Simulation summary

r2SCAN+rVV10 predicts that neutral N at an interstitial site (N_i) in tetragonal Mg-Pd-Ga compound Mg3Pd12Ga [P4/mmm, #123] (32-atom cell, from the pure elements) has a formation energy of 1.16 eV.
r2SCAN+D3(BJ) predicts that a 2D form of orthorhombic WSSe [Pmma, #51] (2 layers) has a cleavage energy of 0.49 J/m².
HISS gives a rhombohedral Sr2AsI(11-20) slab [R-3m, #166] (13.7 Å film) an ionization potential of 3.96 eV.
HISS predicts that a tetragonal lanthanum vanadium oxide LaVO4(001) slab [I4_1/a, #88] (14.8 Å film) has a theoretical smallest direct gap of 5.350 eV.
HSE06 predicts that a cubic Ru-Rh-Al compound RuRhAl2(110) slab [Fm-3m, #225] (8.4 Å film) has a density of states within about 0.2 eV of the Fermi level of 0.288 states/eV per atom.
HISS gives a tetragonal chromium tin oxide CrSnO4(100) slab [I-4m2, #119] (3.8 Å film) (remark: doubtful: this k-mesh is coarse for a metal) an electron affinity of 5.48 eV.
HSE12 predicts that the (10-11) surface of Ag7In6 [R-3m] (14.4 Å film) has a density of states within about 0.2 eV of the Fermi level of 0.223 states/eV per atom.
HSE06 gives an orthorhombic Hf-Pd-Au compound HfPdAu2(001) slab [Pmmn, #59] (20.0 Å film) a work function of 4.51 eV.
PET-OMat-S+D3(BJ) (machine-learned potential) predicts that triclinic ScPS4 [P-1, #2] has a volume of 21.2 Å³ per atom.
PBEsol gives the (100) surface of AuIn8Bi2 [C2/m] (8.5 Å film) a density of states within about 0.2 eV of the Fermi level of 0.527 states/eV per atom.
vdW-DF2 predicts that a Ti atom occupying a Cd lattice site (TiCd) in tetragonal CdCu2GeTe4 [I-42m, #121] (1 in 5) (remark: doubtful: the moment doesn't fit the electron count, so bands are partly filled on this k-mesh) has a net spin moment of the cell of 1 μB and a largest spin moment on one atom of 0.661 μB.
PBEsol gives a Pd atom occupying a Pt lattice site (PdPt) in half-Heusler BiPtYb (1 in 16) a substitution energy of 0.18 eV.
LDA gives a neutral Zr monovacancy (VZr) in L12 Al3Zr [Pm-3m, #221] (32-atom cell, Al-rich) a formation energy of -0.19 eV.
HSE06 predicts that a sheet of Cr2PdTe6 [P-31m] (1 layer) has a theoretical band gap of 0.00 eV.
MACE-MPA-0 (machine-learned potential) predicts that CsRb3TeSSe4 [Cm] has a volume of 38.2 Å³ per atom.
LDA gives wurtzite-stannite MnCu2GeS4 a largest spin moment on one atom of 3.995 μB. When it is measured, the ordered moment is 4.3 μB (for Mn, neutron diffraction).
SOGGA predicts that Cs2Pt3Te4 [Fmmm] has a mean electron effective mass of 0.62 electron masses.
r2SCAN+D3(BJ) predicts that a Se atom occupying an As lattice site (SeAs) in chalcopyrite CdSiAs2 (1 in 16) has a substitution energy of 0.60 eV.
LDA gives monoclinic Ba-Ag-Sn compound Ba3Ag2Sn2 [C2/m, #12] a density of states within about 0.2 eV of the Fermi level of 0.588 states/eV per atom.
SG4 predicts that an orthorhombic ordered Cs0.5K0.5C(010) slab [Pnma, #62] (5.9 Å film) has a theoretical band gap of 2.18 eV.
PBEsol predicts that orthorhombic ordered MgPt2Al1.5Ga0.5 [Pmm2, #25] has a density of states within about 0.4 eV of the Fermi level of 0.387 states/eV per atom and an energy of mixing from MgPt2Ga2 and MgPt2Al2 in the Pmmn structure of -1.802 meV/atom.
r2SCAN+rVV10 predicts that rhenium incorporated on the sulfur sublattice in β-GaS (1/16 substitution) (remark: doubtful) has a largest spin moment on one atom of 2.337 μB.
PBEsol predicts that a Bi atom occupying a Sn lattice site (BiSn) (site 2 of 3) in hexagonal Ca-Nb-Sn compound CaNb6Sn6 [P6/mmm, #191] (1 in 18) has a density of states within about 0.4 eV of the Fermi level of 0.517 states/eV per atom.
PET-OMat-S (machine-learned potential) predicts that ScIn3S6 [P21/m] has a bulk modulus of 57 GPa.